formula  symmetry  system  method  remark  result  experiment
NiAg3  I4/mmm  -  revTPSS  doubtful: the average over energy may be far from the value at the Fermi level itself, and can even change the other way  density of states N(E) averaged over approximately E_F ± 0.2 eV 0.519 states/eV per atom  -
AgZn2GaTe4  I-42m, #121  -  r²SCAN  -  hole effective mass m_h* harmonically averaged over directions 0.241 m_e  -
cubic GeTe  Fm-3m  -  PET-OMat-S (machine-learned potential)  -  mean atomic volume 27.0 Å³/atom  volume 27.16 Å³/atom (diffraction)
InB3NP3  Pm, #6  -  r²SCAN  -  n at 193 nm 1.607; extinction coefficient at 193 nm 2.084  -
CaInCl3  R3m  -  AFQMC  -  cohesive energy (E_coh) 3.736 eV/atom  -
TiNb11  Cmmm, #65  uniaxially strained by -2% along [100]  HSE  -  density of states N(E) averaged over approximately E_F ± 0.4 eV 1.163 states/eV per atom  -
Ni3Cu5  P4mm, #99  uniaxially strained by -1% along [110]  r²SCAN  -  mean atomic volume 11.0 Å³/atom  -
PuBi  Fm-3m, #225  -  LDA (VWN)  -  calculated electronic band gap 0.00 eV  -
LiNbSe3  R-3, #148  -  r²SCAN  -  average electron effective mass 0.87 m_e  -
CoNiZnO4  Imma, #74  at a pressure of 5 GPa  GGA-PBEsol  -  density of states N(E) averaged over approximately E_F ± 0.4 eV 0.341 states/eV per atom; spin polarisation in the vicinity of the Fermi level 67.37 %; max. atomic spin moment m_s 0.786 μB  -
WAlO4  Cmmm, #65  -  optB88-vdW  -  density of states N(E) averaged over approximately E_F ± 0.2 eV 0.197 states/eV per atom  -
Sn5SiN8  R-3m  -  AK13  -  hole effective mass m_h* harmonically averaged over directions 0.947 m_e  -